Computed values

[SevenNet-l3i5 (machine-learned potential)] HO2Ta (P4/mmm): atomic volume = 15.4 A^3/atom
[DFT-PBE] ZnIn2Te4 (I-4), +0.8% biaxial strain in the (001) plane: atomic volume = 35.5 A^3/atom
[PET-OMAD-S+D3(BJ) (machine-learned potential)] zinc germanium nitride (R3m), in the ZnSiN2 lattice (remark: without LO-TO splitting): highest optical phonon frequency at Γ = 863 cm^-1 [expt.: unstrained ZnGeN2 (Pna21): highest zone-centre phonon 785.9 cm⁻¹ (single crystal, polarized micro-Raman)]
[DFT-PBEsol] tetragonal magnesium fluoride: min. optical phonon freq. at Γ (imag. as negative) = 83.33 cm^-1